First-principles data

| compound | symmetry | case | theory | result | experiment |
|---|---|---|---|---|---|
| TaZnAl2 | P4/mmm | - | HSE12s | density of states N(E) averaged over approximately E_F ± 0.2 eV 0.371 states/eV per atom; average v_F 6.989 10⁵ m/s; shear modulus (VRH average) 85.83 GPa; isotropic Young's modulus in the Voigt–Reuss–Hill (VRH) scheme 212.7 GPa; total energy with respect to the I4/mmm structure 29.29 meV/atom; Poisson's ratio (Hill) 0.239 | - |
| ZrTiGe | P-62m | - | GGA-PBEsol | cell volume per atom 18.2 Å^3/atom | - |
| Al4SiC4 | P63mc | -1% biaxial strain in the (0001) plane | HSE | cell volume per atom 11.0 Å^3/atom | unstrained Al4SiC4 (P63mc): volume = 11.20 Å³/atom (298 K, diffraction) |
| WRu6Ti5 | Cmmm | - | PET-OMat-S (machine-learned potential) | bulk modulus B_0 218 GPa | - |
| LuCoGaO4 | Cm | pressurized to 3 GPa | GGA-PBEsol | cell volume per atom 11.6 Å^3/atom | - |
| Sc2Pd6B | Fm-3m | - | PET-MAD-S 1.6 (machine-learned potential) | wavenumber of the lowest-lying optical phonon at the Brillouin zone centre (negative if imaginary) 78.25 1/cm | - |
| Pb2CdO2I2 | C2/m | - | rVV10 | wavenumber of the lowest-lying optical phonon at the Brillouin zone centre (negative if imaginary) 47.61 1/cm | - |
| Ni9ZnSb2 | I4/mmm | I4/mmm ordering, 67% unlike pairs | PET-OMat-S (machine-learned potential) | cell volume per atom 12.4 Å^3/atom | - |